Compound	Symmetry	System	Theory	Remark	Result	experiment
RuB2	Pmmn	+1.5% shear strain between [001] and [100]	hybrid DFT (HSE06)	-	calculated band gap 0.00 eV	unstrained RuB2 (orthorhombic layered, puckered boron honeycomb, Pmmn): band gap = 0 eV (metallic, no gap)
SrPbAlNbO6	F-43m	-	LAK	-	volume 12.3 Å³ per atom	-
monoclinic SnCd2O4	C2/m, No. 12	-	DFT (r2SCAN)	-	mean electron effective mass 0.20 electron masses	SnCd2O4 (phase not stated): electron mass = 0.25 m_e (film, degenerate n-type, highest value among samples, infrared plasma reflectivity)
zinc-blende GaSb	F-43m	-	DD-PBE0	-	calculated band gap 0.34 eV	band gap = 0.7 eV (sphalerite)
cubic Pd7InAu4	P-43m, No. 215	-	DFT-PBEsol	-	calculated band gap 0.00 eV	-
tetragonal InPtRh2B	P4/mmm, No. 123	-	hybrid DFT (HSE06)	doubtful: it includes the strain energy of another functional's geometry	formation energy -0.59 eV per atom	-
pyrochlore Lu2V2O7	Fd-3m	-1.2% uniaxial strain along [110]	r2SCAN+D3(BJ)	-	net magnetic moment 0.18 μB per atom	unstrained Lu2V2O7 (pyrochlore, Fd-3m): saturation moment per atom = 0.169 μB (4.2 K)
V2Ag3Zn	P4/mmm	-	PET-OMAD-S (machine-learned potential)	not the ground state; without LO-TO splitting	highest zone-center phonon frequency 240 cm⁻¹	-